Calculated properties

- LiBeN [#14]: DFT (r2SCAN) gap slope with pressure -9.2 meV/GPa, calculated gap slope with log volume 0.83 eV, calculated least direct gap slope with log volume 0.79 eV, hydrostatic bulk modulus 90.0 GPa
- C8H16Au2N8Zn [#12]: r2SCAN+rVV10 gap slope with pressure -314 meV/GPa, calculated gap slope with log volume 4.04 eV, calculated least direct gap slope with log volume 4.04 eV, hydrostatic bulk modulus 12.9 GPa
- tetragonal perovskite TiSnO3 [P4mm]: DFT (r2SCAN) gap slope with pressure -58.8 meV/GPa, calculated gap slope with log volume 3.38 eV, hydrostatic bulk modulus 57.4 GPa; vs observed: TiSnO3 (R-3): bulk modulus 23 GPa (synchrotron powder diffraction in a diamond anvil cell to 19 GPa)
- Y2NiCoO6 [#148]: r2SCAN+U gap slope with pressure -2.2 meV/GPa, calculated gap slope with log volume 0.39 eV, calculated least direct gap slope with log volume 0.13 eV, log moment slope with log volume 0.52, hydrostatic bulk modulus 178 GPa
- BaSn2O3 [#15]: DFT (r2SCAN) gap slope with pressure -35.3 meV/GPa, calculated gap slope with log volume 1.49 eV, calculated least direct gap slope with log volume 1.67 eV, hydrostatic bulk modulus 42.4 GPa
- NaErO2 [#15]: DFT (r2SCAN) (remark: 4f levels left out) gap slope with pressure 82.6 meV/GPa, calculated gap slope with log volume -8.53 eV, calculated least direct gap slope with log volume -8.53 eV, hydrostatic bulk modulus 103 GPa
- Ag6TaNbS8 [#115]: r2SCAN+rVV10 gap slope with pressure -0.4 meV/GPa, calculated gap slope with log volume 0.01 eV, hydrostatic bulk modulus 26.2 GPa
- Sr3OTe2 [#15]: r2SCAN+rVV10 gap slope with pressure -35.0 meV/GPa, calculated gap slope with log volume 1.36 eV, calculated least direct gap slope with log volume 1.36 eV, hydrostatic bulk modulus 38.8 GPa
- Rb3IO5 [#63]: DFT (r2SCAN) gap slope with pressure 32.8 meV/GPa, calculated gap slope with log volume -0.99 eV, calculated least direct gap slope with log volume -0.99 eV, hydrostatic bulk modulus 30.3 GPa
- Cs2MnS2 [#72]: r2SCAN+rVV10 gap slope with pressure -68.3 meV/GPa, calculated gap slope with log volume 1.73 eV, calculated least direct gap slope with log volume 1.79 eV, log moment slope with log volume 0.12, hydrostatic bulk modulus 25.3 GPa
- AgTi4(PO4)6 [P-1]: DFT (r2SCAN) gap slope with pressure 87.7 meV/GPa, calculated gap slope with log volume -5.87 eV, hydrostatic bulk modulus 67.0 GPa
- HgZnSe2 [#122]: r2SCAN+rVV10 gap slope with pressure 39.8 meV/GPa, calculated gap slope with log volume -2.41 eV, calculated least direct gap slope with log volume -2.41 eV, hydrostatic bulk modulus 60.5 GPa